formula; symmetry; case; measured; theory; remark; theoretical band gap [eV]
RbKSe₅(010) surface; Cm; 21.0 Å thick film; -; DFT-HSE06; -; 1.70
YTaO4; Pmn21; (100) surface, 8.9 Å film; YTaO4 (P2/c): optical gap 5.1 eV (at an unstated temperature, from absorption and luminescence, on a powder); r2SCAN+rVV10; -; 3.32
MgY₂Cu₂; P4/mbm; -; -; HISS+SOC; -; 0.00
CsYbI3; Pnma; (001) surface, 16.6 Å film; -; DFT-HSE06; 4f levels left out; 4.73